Simulation summary

FeVS2Se2 [#187]
functional: PBE+D3(BJ)
cell parameter a: 3.216 angstrom
length of lattice vector c: 11.61 angstrom
density: 5.250 g/cc
average nearest-neighbor distance ⟨d_NN⟩: 2.367 angstrom

Na2HCl [#166]
functional: PBE0@PBE
calculated energy gap: 5.80 eV

NaLaHf2O6 [#38], on the lattice of NaLaPb2O6
functional: PBEsol
average nearest-neighbor distance ⟨d_NN⟩: 2.150 angstrom
⟨d_NN⟩ (Hf site, 6-fold coordination): 2.130 angstrom

Hf2CoCu [#123]
functional: SevenNet-0 (machine-learned potential)
volume: 16.2 Å³ per atom

CrPS4 [C2/m], -0.75% biaxial strain in the (001) plane
functional: RPBE
net magnetization: 0.50 μ_B/atom

hexagonal CdSe
functional: PBE
hole eff. mass (directional harmonic avg.): 0.171 m_0
shear modulus (VRH average): 14.68 GPa
modulus of elasticity (Hill average): 39.74 GPa
C11: 65.84 GPa
C12: 37.71 GPa
expt.: hole mass 0.6 m_e, shear modulus 15.29 GPa (polycrystal, 295 K, from pulse-echo speeds of sound), Young's modulus 42 GPa, C11 74.9 GPa (wurtzite, single crystal, 298 K, adiabatic), C12 45.2 GPa (hexagonal, single crystal, constant electric field)

B2 NiAl, +0.5% biaxial strain in the (001) plane
functional: MACE-MPA-0 (machine-learned potential)
total energy per atom referenced to zero strain: 0.298 meV per atom
avg. in-plane stress (+ = tension): 0.801 GPa

CdZnO2 [P3m1], -1.5% biaxial strain in the (0001) plane, other dimensions held
functional: SCAN
calculated lowest direct bandgap: 0.323 eV

Lu2O3 [#167]
functional: mBJ
calculated energy gap: 6.17 eV
expt.: Lu2O3 (cubic, Ia-3): band gap 5.8 eV

AgSe3 [#123]
functional: PBE+D3(BJ)
remark: doubtful
average nearest-neighbor distance ⟨d_NN⟩: 2.611 angstrom

SnPtS4, sheet
functional: PBEsol
average nearest-neighbor distance ⟨d_NN⟩: 2.413 angstrom
vertical distance between the top and bottom atoms: 2.799 angstrom
cell parameter a: 3.593 angstrom
unit cell dimension b: 6.205 angstrom
⟨d_NN⟩ (S site, 3-fold coordination): 2.473 angstrom

orthorhombic Ca3Mn2O7 [#36], +1.5% uniaxial strain along [001]
functional: r2SCAN
distance from manganese to the furthest atom in its first coordination sphere: 1.918 angstrom
average transverse strain: -0.417 %